Crystal & Symmetry & Case & experimental value & Functional & Mean atomic volume [Å3/atom] \\
\hline
MgTiO3 & C2/m, no. 12 & ε_biax = +4.5% in the (001) plane & unstrained MgTiO3 (R-3): volume 10.25 Å³/atom (diffraction) & r2SCAN & 11.0 \\
LaSbAl2O6 & I-42m, no. 121 & - & - & r2SCAN & 10.6 \\
GaAlO3 & Cm & +1% biaxial strain in the (001) plane & - & PBEsol & 10.1 \\
Al2O3 & R3m, no. 160 & uniaxial [11-20] strain of -1.5% & unstrained Al2O3 (R-3c): volume 8.47 Å³/atom (diffraction) & rigid-ion Morse (force field) & 8.8 \\
cubic BN & - & ε_biax = +1% in the (001) plane & unstrained BN (F-43m): volume 5.91 Å³/atom (diffraction) & CHGNet 0.3.0 (machine-learned potential) & 6.0 \\
AlSbP2Br2 & P2/m & at 1 GPa & - & PET-MAD-S 1.6 (machine-learned potential) & 23.5 \\
Nb5MoN6 & P-6m2, no. 187 & ε_biax = -1% in the (0001) plane & - & CHGNet 0.3.0 (machine-learned potential) & 10.6 \\
SrInVO4 & I4mm, no. 107 & at 2.5 gigapascals & - & PET-OMat-S (machine-learned potential) & 13.1 \\
CdZnTeSe & R3m, no. 160 & - & - & Stillinger-Weber (force field) & 28.1 \\
NbSi6C7 & R3m & +2% biaxial strain in the (0001) plane & - & CHGNet 0.3.0 (machine-learned potential) & 11.2 \\
NaAuH2O2 & Pm & at 8 GPa & - & PBEsol & 9.4 \\
AlBNAs & R3m, no. 160 & - & - & PBEsol & 12.5 \\